Simulation summary

Calculations on C8H6I4 in P-1 (at 4.5 GPa) with DFT (LDA) yield a computed smallest direct gap of 2.125 eV.

With DFT-HSE06, we obtain for the cesium tungsten oxide Cs2WO3 in P-62c a computed smallest direct gap of 3.567 eV.

When V2O5 (Pmmn) is measured, the smallest direct gap is 2.3 eV (powder, diffuse reflectance). Calculations on the vanadium oxide V2O5 in Pbam with DFT (LDA) yield a computed smallest direct gap of 1.252 eV.

Measurements on unstrained ScNbO4 (monoclinic wolframite-type, P2/c) find a band gap of 4.8 eV (powder, UV-vis diffuse reflectance). Calculations on the scandium niobium oxide ScNbO4 in Cmmm (+1.6% uniaxial strain along [100], other dimensions held) with DFT-PBEsol yield a computed smallest direct gap of 2.179 eV.

Calculations on C4H6N6S3 in C2/c with HSE06+D3(BJ) yield a computed smallest direct gap of 2.762 eV and a hole mass (harmonic mean over directions) of 1.979 m_e.

Calculations on C20H17N3O3 in P1 (at 1 GPa) with PBEsol+D3(BJ) yield a computed smallest direct gap of 2.634 eV.

In the lab, WSe2 (1H monolayer, P63/mmc) shows a hole mass of 0.4 m_e (monolayer, doped, scanning SET compressibility). In the lab, unstrained WSe2 (2H, P63/mmc) shows a smallest direct gap of 1.71 eV (77 K, A exciton transition energy, exciton binding not added). With HSE06+D3, we obtain for the tungsten selenide WSe2 in P-6m2 (+3% biaxial strain in the (0001) plane, other dimensions held) a computed smallest direct gap of 1.672 eV, a hole mass (harmonic mean over directions) of 0.751 m_e, an energy relative to the unstrained cell of 26.78 meV/atom and a mean in-plane stress, positive in tension of 6.567 GPa.

With DD-RSH-CAM+SOC, we obtain for F7PbSb in P-1 (at 2 GPa) a computed smallest direct gap of 7.722 eV.